DFT results

Compound; Symmetry; Case; Theory; Remark; Computed bandgap energy [eV]; experimental value
Al1 As3 Ga3 Sb1; No. 38; -; DFT-HSE06; -; 0.99; -
Cd1 Se4 Te1 Zn4; No. 44; at 1 GPa; r2SCAN+rVV10; -; 1.21; -
Ge3 Si1; No. 156; -2% biaxial strain in the (0001) plane; N12-SX; -; 0.79; -
H1 Lu1 Te1; No. 187; -; DFT-HSE06; -; 2.11; -
B1 Mg1 N2 Na1; No. 119; -; evGW@r2SCAN; -; 4.39; -
YRh2Ga2C; Fmmm; -; DFT-HSE06; -; 0.00; -
3R-AgInO2; -; -2.4% uniaxial strain along [1-100]; HSEsol; -; 1.58; AgInO2 (R-3m): optical gap = 2.1 eV (from a Tauc plot, at an unstated temperature, by diffuse reflectance, on a powder)
Al1 B1 N2; No. 160; +3% biaxial strain in the (0001) plane, other dimensions held; DFT (LDA); -; 3.15; -
MgMnNi4Au2N2; I4/mmm; -1% biaxial strain in the (100) plane; HSE03; not the ground state; 0.00; -
N5 Nb3 Ti2; No. 187; -; DFT-HSE06; -; 0.00; -
Zr2CuB2; Cmmm; on the lattice of Ti2CuB2; DFT-HSE06; -; 0.00; -
Cs2AgScCl6; Fm-3m; -; B3PW91; -; 5.15; -
T′-La2CuO4; I4/mmm; +1% biaxial strain in the (001) plane; DFT-HSE06; -; 0.00; -
Al2 As1 Ga2 P2 Sb1; No. 25; -; HISS; -; 1.47; -
Ba3 Lu4 O9; No. 146; +0.75% uniaxial strain along [1-100]; r2SCAN+SOC; -; 3.77; unstrained Ba3 Lu4 O9 (R3): band gap = 5.64 eV (powder, diffuse reflectance)
Au1 Cl1 Cs4 I2; No. 10; -; AM05; -; 3.48; -
Si5C; P-6m2; -3% uniaxial strain along [1-100], other dimensions held; DFT-HSE06; -; 0.00; -
BiTaO4; C2/c; -; SG4; -; 3.07; BiTaO4 (P-1): band gap = 2.77 eV (powder, UV-visible diffuse reflectance)
Ga2 Ge2 La1 Y1; No. 164; -; MS2; -; 0.00; -
Ge2 O6 Ti1; No. 162; -; r2SCANh; -; 3.42; -
Al6 Sr2 Zn1; No. 12; on the lattice of Ca2ZnAl6; DFT-HSE06; -; 0.00; -
Cu1 Sn1 Zr1; No. 186; +1.5% biaxial strain in the (0001) plane; MGGAC; -; 0.00; -
Ca1 O4 Zn3; No. 221; -; GW (G₀W₀@PBE); -; 1.65; -
Br6 Ga1 Rb1 Zn1; No. 149; -; RS-DDH; -; 4.84; -